Computed values

Within r2SCAN meta-GGA, Ti2LaNaO6 (#123) (+1% biaxial strain in the (100) plane) is found to have a volume per atom of 11.9 Å³/atom.

Experiment gives unstrained BiIn (P4/nmm) a volume of 29.88 Å³/atom (diffraction). BiIn (#187) (-1% uniaxial strain along [0001]) was studied in PET-OMAD-S (machine-learned potential) (remark: doubtful: it relaxed to a cell whose proportions differ from the given one's by over 8%), where its volume per atom equals 28.3 Å³/atom.

Experiment gives CuNd2O4 (I4/mmm) a volume of 13.53 Å³/atom (diffraction). CuNd2O4 (#139) was studied in DFT (PBEsol), where its volume per atom equals 12.7 Å³/atom.

Within EAM (force field), Al3Cu2 (#164) (+1.6% uniaxial strain along [1-100]) is found to have a volume per atom of 13.8 Å³/atom.

LiIr2AgO6 (R3) was studied in MACE-MPA-0 (machine-learned potential), where its volume per atom equals 11.0 Å³/atom.

ZnGeH6 (#148) was studied in rMS-RPBEl, where its volume per atom equals 10.5 Å³/atom.

Within r2SCAN meta-GGA, MoTiGe (#62) is found to have a volume per atom of 15.8 Å³/atom.

Cu2LiMg3 (#123) was studied in r2SCAN meta-GGA, where its volume per atom equals 16.7 Å³/atom.